Calculations on Na6TiVO7 (No. 7) with PBE+U yield a lattice constant a of 6.015 Å, a lattice constant b of 8.570 Å, a lattice constant c of 10.48 Å and a β of the conventional cell of 122.2 °.

Calculations on MgTiO3 (No. 12) with MACE-MPA-0+D3(BJ) (machine-learned potential) yield a bulk modulus of 157 GPa. Measurements on MgTiO3 (R-3) find a bulk modulus of 161 GPa (single crystal, high-pressure single-crystal X-ray diffraction).

Calculations on VCr2AlO6 (No. 146) (+1% biaxial strain in the (0001) plane) with HSEsol (remark: not the ground state) yield a calculated band gap of 3.11 eV.

With DFT (PBE), we obtain for MgGeN2 (No. 156) a shear modulus (Hill average) of 70.18 GPa, a Young's modulus (Hill average) of 178.0 GPa, an elastic constant C11 of 234.3 GPa, an elastic constant C12 of 88.46 GPa, an elastic constant C13 of 59.35 GPa and an elastic constant C33 of 267.6 GPa.

With DFT (PBEsol), we obtain for MnAlPb (No. 129) (on the lattice of MnAlGe) a net moment of 0.52 μB/atom.

Calculations on Sc2InBiO6 (No. 8) with SCAN yield a calculated band gap of 2.61 eV.

Calculations on Li2TaNbO6 (No. 38) with DFT (PBE) yield an energy of formation of -2.55 eV/atom.

With MACE-MPA-0 (machine-learned potential), we obtain for IrCo2 (No. 12) a volume of 12.4 Å³/atom.

With r2SCAN meta-GGA, we obtain for SrPbRu2O6 (No. 31) a volume of 12.3 Å³/atom.

Calculations on Mo2S3Se (No. 11) (+1.2% biaxial strain in the (001) plane) with PET-OMat-S+D3(BJ) (machine-learned potential) yield an energy relative to the unstrained cell of 3.861 meV/atom and a mean in-plane stress, positive in tension of 2.812 GPa.

Calculations on In3P2Sb (P3m1) (-1% biaxial strain in the (0001) plane) with PET-OMAD-S (machine-learned potential) yield a volume of 27.8 Å³/atom.

With DFT (PBEsol), we obtain for cubic CsPbBr3 (Pm-3m) (at 1.5 GPa) a lattice constant a of 5.746 Å, a density of 5.075 g/cm³, a mean distance to the nearest neighbour of 3.111 Å, a shortest distance from Pb to its first shell of neighbours of 2.873 Å, a longest distance from Pb to its first shell of neighbours of 2.873 Å and a change in volume of -5.856 %. Experimentally, CsPbBr3 (Pm-3m) at ambient pressure has a = 5.87 Å (diffraction). Experimentally, CsPbBr3 (orthorhombic, Pnma) at ambient pressure has a density of 4.87 g/cm³ (300 K).

With PBE+D3(BJ), we obtain for Hf2ZrSe6 (P-3m1) (-1% biaxial strain in the (0001) plane) an energy relative to the unstrained cell of 2.282 meV/atom and a mean in-plane stress, positive in tension of -1.446 GPa.

Calculations on SnGe2SiO8 (No. 143) with HSE06@PBE yield a calculated smallest direct gap of 4.859 eV.

With DFT (PBEsol), we obtain for SrCa2F6 (No. 164) (-1.2% biaxial strain in the (0001) plane) a static permittivity of 7.8.

With DFT (PBEsol), we obtain for HfZrVS6 (P3m1) a calculated band gap of 0.00 eV.

Calculations on RuNbO4 (Cmmm) with DFT (PBEsol) yield an energy of formation of -1.92 eV/atom.

Calculations on a 2D sheet of Nb2SnMoS8 (+3.2% uniaxial strain along a shortest lattice vector, other dimensions held) with DFT (PBE) yield a work function of 5.98 eV.

Calculations on B3 ZnO (+1.6% uniaxial strain along [111], other dimensions held) with DFT (PBEsol) yield a calculated smallest direct gap of 0.517 eV. Measurements on unstrained ZnO (zinc blende, F-43m) find a band gap of 3.27 eV.

With DFT (PBE), we obtain for TaNb2N3 (No. 164) (at 2.5 GPa) a volume of 10.7 Å³/atom.

Calculations on AuSbS2 (No. 12) (at 1.5 GPa) with DFT (PBE) yield a calculated band gap of 0.00 eV.

Calculations on Al2GaNP2 (No. 156) (at 3 GPa) with revPBE+D3(BJ) yield a volume of 16.3 Å³/atom.

Calculations on Mn6IrPt (P-6m2) (+0.5% biaxial strain in the (0001) plane) with r2SCAN meta-GGA yield a calculated band gap of 0.00 eV.

Calculations on Co2Cr3O8 (P63mc) with PBE+U yield an energy of formation of -1.82 eV/atom.